DFT results

In1 Nb3 O9 in No. 14; r²SCAN+rVV10; average volume per atom 12.8 Å³/atom
Be2 Ru1 in No. 194; r2SCAN; shear modulus 137 GPa; E-modulus 338 GPa
chalcopyrite BeSnAs$_2$; HSEsol; heat of formation -0.26 eV per atom
hexagonal perovskite Ba$_5$Nb$_4$O$_{15}$; r2SCAN; compression modulus 122 GPa
Cu1 Ni4 U1 in No. 216; r2SCAN; density 11.45 g cm⁻³; energy relative to the most stable decomposition products -13 meV per atom; energy of cohesion 4.87 eV per atom; DOS at the Fermi level 0.56 per eV per atom
La1 S6 Y3 in No. 11; r²SCAN+rVV10; heat of formation -2.47 eV per atom
Ag2 S4 W1 in No. 121; r²SCAN+rVV10; net magnetic moment μ 0.00 μ_B/atom
cubic SrTiO$_3$ in No. 221; r²SCAN+rVV10; net magnetic moment μ 0.00 μ_B/atom
Hf2 N4 Zr1 in No. 62; r²SCAN with independent particles and HSE06's gap; spread of the absorption onset energy E$_{onset}$ between polarisations 0.19 eV; ε$_∞$ (IPA) 8.32; maximum theoretical power conversion efficiency (PCE) of a solar absorber layer 500 nm thick 14.1 %; abs. coeff. (589 nm) 0.07 per μm
Cu1 Gd2 O4 in No. 139; r2SCAN; average volume per atom 12.8 Å³/atom [measured: volume 12.75 Å³/atom (diffraction)]
Pd2 Zn1 in No. 62; r2SCAN; density 10.75 g cm⁻³; energy relative to the most stable decomposition products -22 meV per atom; energy of cohesion 3.70 eV per atom; DOS at the Fermi level 0.23 per eV per atom
Fe5 Na17 O16 in No. 8; r²SCAN+U; heat of formation -1.66 eV per atom